Simulation summary

According to PBEsol+U, nickel tungstate in P2/c, no. 13 (+2% biaxial strain in the (001) plane) (remark: not the ground state) has a maximum site-projected spin moment of 1.781 μB. As measured, NiWO4 (P2/c) has an ordered moment of 2.25 μB (for Ni, by neutron diffraction, on a single crystal). According to GGA-PBEsol, In2MnZnF6 in Fm-3m, no. 225 (+1% biaxial strain in the (110) plane) has a maximum site-projected spin moment of 4.327 μB, a strain-induced change in total energy of 0.866 meV atom⁻¹ and a mean in-plane stress σ∥ (positive = tensile) of 0.954 GPa.